Simulation summary

With r²SCAN+rVV10 shifted to the HSE06 gap, we obtain for Cr1 Se3 Sn1 (space group R$\bar{3}$) a long-wavelength index of refraction of 3.33, a high-frequency dielectric constant ε$_{∞}$ of 11.1, a refractive index at 589 nm of 3.94, a Δn (long-wavelength limit) of 0.424, a 589 nm birefringence of 0.122 and an optical absorption edge at 1 μm⁻¹ (direct transitions only) of 1.46 eV. Calculations on C₃H₇CoNO₇ (space group No. 19) with r²SCAN+U+rVV10 shifted to the HSE06 gap yield a long-wavelength index of refraction of 1.57, a high-frequency dielectric constant ε$_{∞}$ of 2.46, a refractive index at 589 nm of 1.59, a Δn (long-wavelength limit) of 0.042, a 589 nm birefringence of 0.046 and a ν$_{d}$ of 48. Calculations on Ag1 Sc1 Sr1 Te3 (space group C2/m) with r²SCAN+rVV10 shifted to the HSE06 gap yield a long-wavelength index of refraction of 3.01, a high-frequency dielectric constant ε$_{∞}$ of 9.05, a refractive index at 589 nm of 3.77, a Δn (long-wavelength limit) of 0.082, a 589 nm birefringence of 0.172 and an optical absorption edge at 1 μm⁻¹ (direct transitions only) of 1.54 eV. Calculations on Cs2 F6 Ir1 Tl1 (space group Fm$\bar{3}$m) with r²SCAN shifted to the HSE06 gap with spin–orbit coupling yield a long-wavelength index of refraction of 1.69, a high-frequency dielectric constant ε$_{∞}$ of 2.86, a refractive index at 589 nm of 1.72, a ν$_{d}$ of 37, an optical absorption edge at 1 μm⁻¹ (direct transitions only) of 4.40 eV and a calculated blueshift of the absorption onset from the bandgap of 0.75 eV. With r²SCAN+rVV10 shifted to the HSE06 gap, we obtain for Cl7 Cs1 Mg2 Rb2 (space group I4/mmm) a long-wavelength index of refraction of 1.67, a high-frequency dielectric constant ε$_{∞}$ of 2.78, a refractive index at 589 nm of 1.69, a Δn (long-wavelength limit) of 0.001, a 589 nm birefringence of 0.002 and a ν$_{d}$ of 51. With r²SCAN+rVV10 shifted to the HSE06 gap, we obtain for Rb6H4S (space group Cmcm) a long-wavelength index of refraction of 1.70, a high-frequency dielectric constant ε$_{∞}$ of 2.88, a refractive index at 589 nm of 1.76, a Δn (long-wavelength limit) of 0.019, a 589 nm birefringence of 0.028 and a ν$_{d}$ of 15. With r²SCAN+U+rVV10 shifted to the HSE06 gap, we obtain for Mn5 Ni1 O12 (space group C2/m) a long-wavelength index of refraction of 2.56, a high-frequency dielectric constant ε$_{∞}$ of 6.56, a refractive index at 589 nm of 2.75, a Δn (long-wavelength limit) of 0.545, a 589 nm birefringence of 0.642 and a ν$_{d}$ of 9.5. With r²SCAN+U shifted to the HSE06 gap, we obtain for Na2VSiO4(CO3) (space group P21/m) a long-wavelength index of refraction of 1.69, a high-frequency dielectric constant ε$_{∞}$ of 2.86, a refractive index at 589 nm of 1.73, a Δn (long-wavelength limit) of 0.074, a 589 nm birefringence of 0.074 and a ν$_{d}$ of 18. With r²SCAN+U shifted to the HSE06 gap, we obtain for Fe7 O18 Ti5 (space group P1) a long-wavelength index of refraction of 2.38, a high-frequency dielectric constant ε$_{∞}$ of 5.66, a refractive index at 589 nm of 2.47, a Δn (long-wavelength limit) of 0.174, a 589 nm birefringence of 0.210 and an optical absorption edge at 1 μm⁻¹ (direct transitions only) of 1.53 eV. Calculations on Rb4US5 (space group I4/m) with r²SCAN shifted to the HSE06 gap with spin–orbit coupling yield a long-wavelength index of refraction of 2.00, a high-frequency dielectric constant ε$_{∞}$ of 3.99, a refractive index at 589 nm of 2.49, a Δn (long-wavelength limit) of 0.083, a 589 nm birefringence of 0.993 and an optical absorption edge at 1 μm⁻¹ (direct transitions only) of 2.03 eV. Measurements on TeO2 (P41212) find a refractive index of 2.27 (at 633 nm). Measurements on TeO2 (alpha, tetragonal paratellurite, P41212) find an electronic permittivity of 5.38 (single crystal, along c, 300 K, FT-IR reflectance). Measurements on TeO2 (tellurite, Pbca) find a size of the birefringence of 0.35 (single crystal, at 671 nm). With r²SCAN shifted to the HSE06 gap, we obtain for tellurium(IV) oxide (space group P$\bar{1}$) a long-wavelength index of refraction of 2.16, a high-frequency dielectric constant ε$_{∞}$ of 4.64, a refractive index at 589 nm of 2.24, a Δn (long-wavelength limit) of 0.246, a 589 nm birefringence of 0.291 and a ν$_{d}$ of 19. With r²SCAN shifted to the HSE06 gap, we obtain for rubidium metatitanate (space group Cmce) a long-wavelength index of refraction of 1.71, a high-frequency dielectric constant ε$_{∞}$ of 2.93, a refractive index at 589 nm of 1.74, a Δn (long-wavelength limit) of 0.089, a 589 nm birefringence of 0.095 and a ν$_{d}$ of 38. With r²SCAN+rVV10 shifted to the HSE06 gap, we obtain for Br6 Cs2 Eu1 Li1 (space group Fm$\bar{3}$m) a long-wavelength index of refraction of 1.96, a high-frequency dielectric constant ε$_{∞}$ of 3.84, a refractive index at 589 nm of 1.57, an optical absorption edge at 1 μm⁻¹ (direct transitions only) of 1.44 eV, a calculated blueshift of the absorption onset from the bandgap of 0.04 eV and an optical absorption edge at 10 μm⁻¹ (direct transitions only) of 1.71 eV. Calculations on HoPaSi2O8 (space group I-4m2) with r²SCAN shifted to the HSE06 gap yield a long-wavelength index of refraction of 1.88, a high-frequency dielectric constant ε$_{∞}$ of 3.53, a refractive index at 589 nm of 1.91, a Δn (long-wavelength limit) of 0.068, a 589 nm birefringence of 0.073 and a ν$_{d}$ of 35. Calculations on barium ditelluride (space group C2/m) with r²SCAN+rVV10 shifted to the HSE06 gap yield a long-wavelength index of refraction of 3.02, a high-frequency dielectric constant ε$_{∞}$ of 9.09, a refractive index at 589 nm of 3.21, a Δn (long-wavelength limit) of 1.294, a 589 nm birefringence of 1.694 and an optical absorption edge at 1 μm⁻¹ (direct transitions only) of 0.77 eV. With r²SCAN shifted to the HSE06 gap, we obtain for Br1 H1 N2 Sr4 (space group R$\bar{3}$m) a long-wavelength index of refraction of 2.15, a high-frequency dielectric constant ε$_{∞}$ of 4.60, a refractive index at 589 nm of 2.29, a Δn (long-wavelength limit) of 0.044, a 589 nm birefringence of 0.066 and a ν$_{d}$ of 9.1.